Simulation summary

At the r²SCAN+U level, CaNiO3 in Pnma shows a G-modulus of 65 GPa and a Young's modulus of 170 GPa.
At the HSE06 level, Ba6 Lu2 O18 Ta3 Tl1 in P$\bar{3}$, No. 147 shows a calculated E$_{gap}$ of 4.87 eV.
At the r2SCAN level, a (102)-oriented Cd2 Mg1 Te4 Zn1 surface in I$\bar{4}$, No. 82 shows a surface energy σ of 0.31 J/m^2.
At the HSE06 level, Sr2P2Se6 in P21/c shows a total magnetic moment per atom of 0.00 Bohr magnetons per atom.
At the HSE06 level, ordered Ru$_2$Ge$_{0.5}$Si$_{2.5}$ in Pca2$_1$, No. 29 shows a ΔE$_f$ of -0.74 eV per atom.
According to HSE06 with spin-orbit coupling where it matters, at 300 K, Al4 Po1 Sr2 Te7 in C2, No. 5 (carriers: holes) has a valence-band DOS effective mass m$_d$* from HSE06 of 0.67 m0.
According to r2SCAN, Ir3 Ni13 in Amm2, No. 38 has a ΔE$_f$ of 0.02 eV per atom.
At the r2SCAN level, F1 O35 Pb12 Tc1 Ti11 in P1, No. 1 shows a bulk modulus B of 77 GPa.
According to r2SCAN, a (001)-oriented Ag2 Pt1 surface in Cmcm, No. 63 (slab: large) has a r²SCAN adsorption energy of O of 1.25 eV, a ΔE$_{ads}$(OH) at the r²SCAN level of 0.58 eV and a difference in adsorption energy (O minus OH) at the r2SCAN level of 0.67 eV.
According to r2SCAN, Al3 Co1 Ni4 in Cmmm, No. 65 has a total magnetic moment per atom of 0.00 Bohr magnetons per atom.
At the r2SCAN level, Al4 Ca1 in I4/mmm, No. 139 shows a crystallographic density D$_x$ of 2.34 g/cm3, a ΔE vs. competing phases of 0 meV/atom, an E$_{coh}$ per atom of 3.51 eV per atom and a N(E$_F$) of 0.28 per eV per atom. As measured, Al4 Ca1 (phase not stated) has a density of 2.33 g/cm³ (X-ray density).
At the r²SCAN+rVV10 level, Bi1 Cs2 Se3 Tl1 in P$\bar{1}$, No. 2 shows a bulk modulus B of 12 GPa.
According to DD-RSH-CAM with spin-orbit coupling, Bi1 La3 O4 Se3 in Amm2, No. 38 has a calculated E$_g$^dir − E$_g$ (DD-RSH-CAM) of 0.14 eV.
According to HSE06, Pd1 S1 Sn1 in Pca2$_1$, No. 29 has a calculated E$_{gap}$ of 0.35 eV.
At the r²SCAN+rVV10 level, Cd9 Hg2 in P$\bar{6}$m2, No. 187 shows an area-weighted mean surface energy from the Wulff construction of 0.58 J/m^2, an area fraction of the dominant facet family in the Wulff shape of 40 %, an ECS flatness of 1.25, a particle elongation (Gibbs–Wulff construction) of 1, a sphericity (Wulff construction) of 0.90 and an energy of formation for a particle 5 nanometres in size of 0.118 eV per atom.
According to band alignment in G0W0 (on r²SCAN's bands), a (10$\bar{1}$)-oriented As8 K1 Na7 Pt8 S16 surface in P1, No. 1 (against: InP) (remark: a learned potential puts a cut that couldn't be used 0.08 J/m² lower) has an IP (G0W0) of 6.25 eV, an E$_{vac}$ − E$_{CBM}$ (G_0W_0) of 3.50 eV, an electron injection barrier from InP (G0W0) of 1.03 eV, a hole barrier height Φ$_h$ from InP (G0W0) of 0.27 eV and a G0W0 limiting barrier height from InP of 0.27 eV.
According to the study of adsorption in HSE06 (starting from r²SCAN's structures), a (001)-oriented In1 Mo1 Nb2 surface in P4/nmm, No. 129 has a ΔE_H* (HSE06) of 0.25 eV.
According to r2SCAN, vanadium dioxide (VO$_2$) in I4/m, No. 87 has a maximum local moment m$_{max}$ of 0.79 Bohr magnetons, a magnetization of 0.32 T and an energy of the lowest non-ferromagnetic order relative to the ferromagnetic state of 11 meV per magnetic atom.
At the r²SCAN+rVV10 level, Cd3 S1 Se2 in Immm, No. 71 shows a total magnetic moment per atom of 0.00 Bohr magnetons per atom.
According to r2SCAN, As3 K1 Mg4 in P4/mmm, No. 123 has a ΔE$_f$ of -0.79 eV per atom.
At the r2SCAN level, Ge3 Ir2 Tb3 in Cmcm, No. 63 shows a bulk modulus B of 116 GPa.
At the r²SCAN+rVV10 level, the (110) surface plane of cesium potassium antimonide (CsK$_2$Sb) in Fm$\bar{3}$m, No. 225 shows a VBM depth below vacuum (semi-local functional) of 3.02 eV and a CBM depth below vacuum (semi-local functional) of 1.26 eV. Experiment gives CsK2Sb (Fm-3m) an ionisation energy of 2.1 eV (film). Experiment gives CsK2Sb (Fm-3m) an electron affinity of 1.1 eV.
According to PBEsol, TiGeSi in Cmcm has a cell volume per atom of 14.8 Å^3/atom.
According to r2SCAN, Cs1 Mg1 Sb1 in P4/nmm, No. 129 has a crystallographic density D$_x$ of 4.21 g/cm3, a ΔE vs. competing phases of -106 meV/atom and an E$_{coh}$ per atom of 2.39 eV per atom.
At the G0W0 from r²SCAN level, β-NaFeO2-type magnesium silicon nitride shows a calculated G₀W₀ gap of 6.28 eV. Experiment gives it a band gap of 5.6 eV (wurtzite-type superstructure, orthorhombic, powder, X-ray absorption and emission spectroscopy).
At the r²SCAN+rVV10 level, the (001) surface plane of vanadyl arsenate (VO(AsO$_4$)) in P4/n, No. 85 shows a VBM depth below vacuum (semi-local functional) of 8.44 eV and a CBM depth below vacuum (semi-local functional) of 5.95 eV.
At the r2SCAN level, Au2 Bi3 Na3 Ni1 in P$\bar{6}$2m, No. 189 shows a crystallographic density D$_x$ of 9.17 g/cm3, a ΔE vs. competing phases of 54 meV/atom, an E$_{coh}$ per atom of 2.65 eV per atom and a N(E$_F$) of 0.38 per eV per atom.
At the r²SCAN+rVV10 level, ScGeSe3 in P-31m shows a calculated direct band gap of 1.23 eV.
At the r2SCAN level, Cd1 O8 P2 Sr2 in R$\bar{3}$m, No. 166 shows a cell volume per atom of 12.3 Å^3/atom.
According to r²SCAN+rVV10, a (01$\bar{1}$2)-oriented Bi2Te3-type indium(III) telluride surface (remark: perhaps lowered by a distortion) has a surface energy σ of 0.35 J/m^2.
According to HSE06, Ba3SiO4(O2) in C2/c has a calculated E$_{gap}$ of 5.55 eV.
According to r²SCAN+U, K1 Mn1 O5 P1 in Pna2$_1$, No. 33 has a bulk modulus B of 100 GPa.